DFT results

1. trigonal Hg2NiWO6 in No. 149: r²SCAN+U D_calc 8.53 g/cm³, energy above the lowest-energy combination of other phases 297 meV/atom
2. TlCuFeSe2 in I-4m2: DFT-r2SCAN maximum atomic magnetic moment μ_max 3.16 Bohr magnetons, magnetic polarization J 0.00 T
3. orthorhombic Ca2In in No. 62: DFT-r2SCAN cell volume per atom 32.1 Å3/atom; vs expt.: volume 32.53 Å³/atom (diffraction)
4. orthorhombic CdAs2 in No. 33, gap: HSE06, wavelength: 589, thickness: 500: r²SCAN+rVV10 with independent particles and HSE06's gap spread of the absorption onset energy E_onset between polarisations 0.31 eV, absorption coefficient at 589 nm 11.94 per μm, maximum theoretical power conversion efficiency (PCE) of a solar absorber layer 500 nm thick 26.5 %, independent-particle electronic dielectric constant 10.11; vs expt.: CdAs2 (I4122): electronic permittivity 10 (high-frequency reflectivity)